According to HSE06 hybrid DFT, SmSnO (samarium tin oxide) (space group #129) has a net moment of 1.7 μB per atom.
At the HISS level, intermetallic Sc4TiCd5 (space group #123) (+0.5% biaxial strain in the (110) plane) shows a net moment of 0.1 μB per atom.
At the DFT (PBEsol) level, CuGeF4 (space group C2/c) (at 6 GPa) shows a net moment of 0.2 μB per atom.
According to DFT-LDA, VFeCoGe (vanadium iron cobalt germanide) (space group #99) has a net moment of 0.2 μB per atom. In the lab, VFeCoGe (alloy, Im-3m) shows a saturation moment per atom of 0.4481 μB (100 K, magnetization isotherm to 3 T).
According to r²SCAN+rVV10, MoMnIr6 (space group P-6m2) (remark: not the ground state) has a net moment of 0.4 μB per atom.
According to r2SCAN meta-GGA, RaMoF6 (radium molybdenum fluoride) (space group #166) has a net moment of 0.3 μB per atom.
According to r2SCAN meta-GGA, UCuP2 (uranium copper phosphide) (space group #139) has a net moment of 0.5 μB per atom. In experiments on it, the net moment is 0.245 μB/atom (by magnetic measurements, on a single crystal).
According to DFT-LDA, FeCo2PtN (iron cobalt platinum nitride) (space group #123) (+2% biaxial strain in the (001) plane, other dimensions held) has a net moment of 1.1 μB per atom.
According to DFT (PBEsol), intermetallic Fe2CoPt (space group #187) has a net moment of 1.8 μB per atom.
At the DFT (PBEsol) level, Fe2AgSe2 (iron silver selenide) (space group #139) shows a net moment of 0.8 μB per atom.
At the HSE06 hybrid DFT level, Mn5B2 (space group C2/c) (+1% uniaxial strain along [010]) (remark: doubtful: the result may owe much to the strain of another method's geometry) shows a net moment of 2.1 μB per atom.
At the HSE06 hybrid DFT level, Zr5FeZn4 (space group P4/mmm) shows a net moment of 0.0 μB per atom.